Calculated properties

r²SCAN gives yttrium osmium boride (YOs₂B₂) (space group P4/nmm) a volume of 13.4 Å³ per atom.

HSE06 predicts that Cs2 H2 I1 N1 (space group Pnna) has a volume of 33.5 Å³ per atom.

r²SCAN gives Zr4Be2Si2C7 (space group P-3m1) a volume of 11.3 Å³ per atom.

r²SCAN predicts that C4 N1 Ta5 (space group R3̄m) has a volume of 11.0 Å³ per atom.

r²SCAN gives ZrNiH3 (space group Cmcm) a volume of 7.9 Å³ per atom.

r²SCAN predicts that titanium nitride (Ti₅N₆) (space group Cmme) has a volume of 10.1 Å³ per atom.

r²SCAN gives Ta₃Co₂Ni₄ intermetallic (space group I4/mmm) a volume of 13.0 Å³ per atom.

HSEsol predicts that ScAlO₃ (scandium orthoaluminate) (space group R3c) has a volume of 9.6 Å³ per atom. In experiments on ScAlO3 (Pnma), the volume is 9.30 Å³/atom (293 K, diffraction).

r²SCAN gives ordered Sn₀.₂₅Ge₀.₅Si₀.₂₅ (space group Pc) a volume of 24.6 Å³ per atom.

r²SCAN predicts that Be3B13N15 (space group R3m) has a volume of 6.4 Å³ per atom.

r²SCAN predicts that ordered RhGa₀.₅Al₀.₅ (space group Fm3̄m) has a volume of 13.3 Å³ per atom.

r²SCAN predicts that magnesium technetium silicide (MgTcSi₆₂) (space group R3m) has a volume of 19.9 Å³ per atom.

r²SCAN gives Cu7TiTa7TcN16 (space group C2/m) a volume of 12.4 Å³ per atom.

r²SCAN gives NaHf₂RuBi₂ intermetallic (space group P4/mmm) a volume of 23.0 Å³ per atom.

r²SCAN gives scandium iron germanide (ScFe₂Ge) (space group I4/mmm) a volume of 14.8 Å³ per atom.

r2SCAN+rVV10 gives Sb2TeSe2 (space group R3m) a volume of 29.1 Å³ per atom. When Sb2TeSe2 (R3m) is measured, the volume is 28.79 Å³/atom (diffraction).

r²SCAN predicts that nickel zinc nitride (Ni₁₂Zn₄N₃) (space group Im3̄m) has a volume of 10.4 Å³ per atom.

r²SCAN gives TaNiGa intermetallic (space group Pnma) a volume of 14.0 Å³ per atom.

r2SCAN+rVV10 predicts that Br1 Ca2 Ni1 O3 (space group P4/nmm) has a volume of 14.7 Å³ per atom.

r²SCAN predicts that zinc titanium oxide (ZnTi₂O₄) (space group R3m) has a volume of 10.8 Å³ per atom.

r²SCAN predicts that iron ruthenium silicide (FeRuSi₂) (space group Fm3̄m) has a volume of 11.4 Å³ per atom.

r²SCAN gives Ag16 Hg6 Li1 O32 Ru1 Si8 (space group P1) a volume of 13.9 Å³ per atom.

r²SCAN gives La₅YIr₃ intermetallic (space group Cm) a volume of 30.9 Å³ per atom.

r2SCANh gives O24 P6 Se1 Ta1 Ti2 (space group R3) a volume of 13.1 Å³ per atom.

HSE06+D3 predicts that Ga2 Mg1 S3 Se1 (space group Pnma) has a volume of 21.6 Å³ per atom.

r²SCAN predicts that Nd₂IrCu intermetallic (space group P2₁/m) has a volume of 23.3 Å³ per atom.

r²SCAN gives indium tungsten selenide (In₈W₇Se₂₂) (space group P6̄) a volume of 27.7 Å³ per atom.

r2SCAN+rVV10 predicts that Nb2Sn3C (space group P-3m1) has a volume of 19.5 Å³ per atom.

r²SCAN gives cesium scandium fluoride (CsScF₄) (space group Ama2) a volume of 19.1 Å³ per atom.

r2SCAN+rVV10 predicts that Sr₃(AsO₄)₂ (tristrontium diarsenate) (space group R3̄m) has a volume of 13.7 Å³ per atom.

r2SCAN+rVV10 predicts that rubidium scandium telluride (RbScTe₂) (space group R3̄m) has a volume of 33.6 Å³ per atom.

r²SCAN predicts that Y4Te4S (space group I4/m) has a volume of 30.1 Å³ per atom.